Pr2Re3B6 (C2/c): calculated and measured properties

Volume: calculated: r2SCAN 12.59 Å³/atom | measured: 12.39 Å³/atom (diffraction)